Simulation summary

Compound & Space group & System & experiment & Functional & Remark & Maximum zone-center phonon frequency (no LO-TO splitting) [1/cm] \\
\hline
Nb2CSi & R-3m & - & - & PBEsol & without LO-TO splitting & 666 \\
3C-AlN & - & -2% biaxial strain in the (111) plane & AlN (F-43m): highest zone-centre phonon = 646 cm⁻¹ (film, infrared spectroscopic ellipsometry) & PW91 & without LO-TO splitting & 675 \\
TiNbGe2Si2 & F222 & - & - & PET-MAD-S 1.6 (machine-learned potential) & without LO-TO splitting & 366 \\
CsKHCl & P4mm & +1.2% uniaxial strain along [001] & - & PBEsol & without LO-TO splitting & 546 \\